r2SCAN predicts that EuAgTeF (P4/nmm) (uniaxial [110] strain of +3%) has a net magnetic moment of 1.75 μB per atom.

r2SCAN gives TiTaRuCo3 (R3m) a density of states within about 0.2 eV of the Fermi level of 1.316 states/eV per atom.

mBEEF predicts that Sn2ZrS3Te3 (P3m1) (remark: doubtful: it includes the strain energy of another functional's geometry) has a formation energy of -0.57 eV per atom.

r2SCAN+D3(BJ) gives SO3 (P-421c) (at 3 GPa) a change in volume of -10.24 %.

PBEsol+DMFT predicts that MnCoPt2Ni2 (P2/m) has a largest lasting moment of a d shell in the paramagnet of 3.597 μB and a largest instantaneous moment of a d shell of 3.750 μB.

PBEsol gives K2Li2HfSe4 (C2/m) a volume of 23.5 Å³ per atom.

optPBE-vdW predicts that C6H16CoN10O8 (P-1) (+2.4% biaxial strain in the (001) plane) has a theoretical band gap of 0.82 eV.

AM05 gives K2PdHg2Cl8 (C2/m) a theoretical smallest direct gap of 1.817 eV.

PBEsol gives NaMoTl2F6 (Fm-3m) a bulk modulus of 49 GPa.

PET-MAD-S 1.6 (machine-learned potential) gives LuGa2 (P6/mmm) (remark: doubtful: it relaxed to a cell whose proportions differ from the given one's by over 8%) a lowest optical phonon at the zone centre (negative if imaginary) of 27.68 cm⁻¹.

PET-OMat-S (machine-learned potential) gives Zr4FeGa (P4/mcc) a bulk modulus of 97 GPa.

rMS-RPBEl predicts that Sr4Al5Sn (Amm2) (at the lattice parameters of Sr4Al5Ga) has a theoretical band gap of 0.00 eV.

r2SCAN gives CeNi2In (Fm-3m) a lowest optical phonon at the zone centre (negative if imaginary) of -71.62 cm⁻¹.

evGW0@r2SCAN predicts that Sn4TeS7 (P3m1) ((0001) plane strained biaxially by -1.5%) has a theoretical smallest direct gap of 1.714 eV.

HSE06 predicts that a sheet of W2S2SeTe has a theoretical band gap of 1.90 eV.

PBEsol predicts that SnGe2SiSe8 (P-4) ((100) biaxial strain, ε_∥ = +1%, ε_⊥ = 0) has an energy relative to the unstrained cell of 0.786 meV/atom and a mean in-plane stress, positive in tension of 0.502 GPa.

rVV10 gives C6H4N2S4 (P2_1/c) a volume of 12.9 Å³ per atom. Measurements on C6H4N2S4 (P21/c) find a volume of 14.06 Å³/atom (291 K, diffraction).

PET-OMat-S (machine-learned potential) gives AuNi8CuSn2 (P3m1) an elastic constant C11 of 253.6 GPa, an elastic constant C12 of 137.1 GPa, an elastic constant C13 of 100.7 GPa, an elastic constant C33 of 285.6 GPa and an elastic constant C44 of 20.19 GPa.

r2SCAN gives NaBeAs (P6_3/mmc) ((10-10) plane strained biaxially by +1%) a lowest optical phonon at the zone centre (negative if imaginary) of 64.98 cm⁻¹, a mean electronic relative permittivity of 7.051 and a long-wavelength refractive index (mean over directions) of 2.655.

SevenNet-0 (machine-learned potential) predicts that Co3IrGe4 (C2/m) (remark: without LO-TO splitting) has a highest zone-center phonon frequency of 273 cm⁻¹.

r2SCAN gives TbPdC2 (Amm2) a net magnetic moment of 1.48 μB per atom.

r2SCAN gives In3Al2As2Sb3 (R3m) (-1% biaxial strain in the (0001) plane) an energy relative to the unstrained cell of 2.140 meV/atom and a mean in-plane stress, positive in tension of -1.121 GPa.

PET-OMat-S (machine-learned potential) predicts that FeMn2TiO6 (R3) has a volume of 10.8 Å³ per atom.

r2SCAN predicts that NiAg8 (I4/mmm) (shear strain of +4.5% between the [001] and [100] directions) has a density of states within about 0.2 eV of the Fermi level of 0.317 states/eV per atom, an energy relative to the unstrained cell of 5.761 meV/atom and a shear stress of 2.401 GPa.